Calculations on La<sub>3</sub>Fe (Pnma) with r2SCAN yield a largest atomic moment of 1.90 μB, a magnetisation of 0.00 T, a size of the spin polarisation at Fermi level of 0.00 % and a lead of parallel spins over the best other order of -41 meV per magnetic atom.
Calculations on La<sub>4</sub>CoSn<sub>8</sub> (Pmm2) with r2SCAN yield a largest atomic moment of 1.35 μB, a magnetisation of 0.00 T and a size of the spin polarisation at Fermi level of 0.00 %.
Calculations on Sm<sub>2</sub>MnRhO<sub>6</sub> (P-1) with r2SCAN (remark: 4f moments left out) yield a largest atomic moment of 3.18 μB, a magnetisation of 0.00 T and a lead of parallel spins over the best other order of -11 meV per magnetic atom.
With r2SCAN, we obtain for orthorhombic Ga6Fe6Er (Immm) (remark: 4f moments left out) a largest atomic moment of 2.44 μB, a magnetisation of 0.83 T, a size of the spin polarisation at Fermi level of 50 % and a lead of parallel spins over the best other order of 7 meV per magnetic atom. In experiments on Ga6Fe6Er (alloy, I4/mmm), the ordered moment is 8.5 μB (for Er, 2 K, neutron diffraction).